Calculated properties

Within DFT-r2SCAN, Cd3Hg3Se5Te in P3m1 is found to have a V/N of 30.2 Å3/atom.
m-HfO2 was studied in DFT-r2SCAN, where its V/N equals 11.4 Å3/atom. When HfO2 (P21/c) is measured, the volume is 11.53 Å³/atom (diffraction).
ZnSb2Te in R3m was studied in PBEsol+D3, where its V/N equals 29.6 Å3/atom.
Within DFT-PBEsol, Rb2AgNbO4 in I-4 is found to have a V/N of 19.0 Å3/atom.